1. Ga3 O6 Sc1 in P-3m1, #164, same cell size and shape as ScIn3O6: PBE theoretical E_gap 0.95 eV
2. O2 Zr1 in Pca2_1, #29: r2SCAN+rVV10 theoretical E_gap 4.40 eV; vs observed: O2 Zr1 (phase not stated): band gap 5.8 eV (indirect)
3. Cd1 S1 Se4 Zn4 in Imm2, #44: PBEsol+U theoretical E_gap 1.45 eV
4. Ba2 O6 Ti1 Zr1 in I4mm, #107, same cell size and shape as Pb2ZrTiO6: PBE theoretical E_gap 2.44 eV; vs observed: unstrained Ba2 O6 Ti1 Zr1 (alloy, Pm-3m): band gap 3.3 eV (diffuse reflectance)
5. Cd4S3Se in Pmm2, +1.6% biaxial strain in the (001) plane, other dimensions held: PBE theoretical E_gap 0.77 eV
6. Al6 As6 Ga1 P1 in Imm2, #44: LAK theoretical E_gap 2.09 eV
7. Mo2 N1 in P6_3/mmc, #194: LAK theoretical E_gap 0.00 eV; vs observed: Mo2 N1 (phase not stated): band gap 0 eV (a metal, no gap)
8. SnGe2SiO8 in Immm: HSE06@PBE theoretical E_gap 3.43 eV
9. ScCu2InO4 in P-3m1, -1% biaxial strain in the (0001) plane: HSE06 theoretical E_gap 2.15 eV
10. LiCaSb in P4/nmm: HSE06 theoretical E_gap 1.47 eV
11. Hf1 S8 Zr3 in Pmm2, #25: r2SCAN0 theoretical E_gap 2.62 eV
12. rutile SnO2: HSE06 theoretical E_gap 2.73 eV; vs observed: band gap 3.5 eV (approximate)
13. Ge1 N8 Si5 in R-3m, #166: PBE0@PBE theoretical E_gap 4.46 eV
14. LuInSn in Imma, on the lattice of LuAlSn: revPBE theoretical E_gap 0.00 eV
15. Ge1 O8 Sn1 Ti2 in P3, #143, under 6 GPa pressure: PBEsol+U theoretical E_gap 3.64 eV
16. C4 Si3 Sn1 in Pmm2, #25: GW (G0W0@PBE) theoretical E_gap 1.58 eV
17. Ge1 Ni2 Si1 in Pmm2, #25, ε = +2% along [100], all other strain components zero: r2SCAN theoretical E_gap 0.00 eV
18. CuAu-ordered AlGaN2, +2% equibiaxial strain in (001), other strain components zero: r2SCAN+D3(BJ) theoretical E_gap 3.16 eV
19. O1 Zn1 in F-43m, #216, +2% equibiaxial strain in (111), other strain components zero: HSE06@PBE theoretical E_gap 2.21 eV; vs observed: unstrained O1 Zn1 (zinc blende, F-43m): band gap 3.27 eV
20. VOCl, sheet, -2% biaxial strain in its plane: HSE06 theoretical E_gap 2.34 eV
21. TaNbSe5 in I4mm: LDA theoretical E_gap 0.00 eV
22. Al1 As1 In1 P1 in P3m1, #156, -2.4% equibiaxial strain in (0001), other strain components zero: HSE06@PBE theoretical E_gap 1.41 eV
23. Te1 Zn1 in F-43m, #216, +1.5% isotropic strain within the (001) plane: PBEsol theoretical E_gap 1.10 eV; vs observed: unstrained Te1 Zn1 (F-43m): band gap 2.26 eV (bulk)
24. chalcopyrite BeSiN2, [001] axis strained uniaxially by -1.2%: PBE0@PBE theoretical E_gap 5.36 eV
25. Pb2TiSnO6 in I4mm: PBEsol theoretical E_gap 2.43 eV
26. Ag1 Al1 in R-3m, #166, -1.2% isotropic strain within the (0001) plane: PBE theoretical E_gap 0.00 eV
27. GaAl5P6 in Cm, +3% biaxial strain in the (100) plane: PBEsol theoretical E_gap 1.13 eV
28. CrVO4-type FePO4, FM: HSE06 theoretical E_gap 2.45 eV
29. NaCl-type SnTe, under 2 GPa pressure: PBE theoretical E_gap 0.00 eV; vs observed: SnTe (rock-salt, Fm-3m) at ambient pressure: band gap 0.3 eV (0 K, direct)
30. Al1 Bi1 La2 O6 in Fm-3m, #225: PBEsol theoretical E_gap 0.80 eV
31. Nb1 Si2 Ti1 in Pmm2, #25: LDA theoretical E_gap 0.00 eV
32. cubic SrHfO3, under 4 GPa pressure: PBEsol theoretical E_gap 3.71 eV; vs observed: SrHfO3 (cubic perovskite, Pm-3m) at ambient pressure: band gap 6.1 eV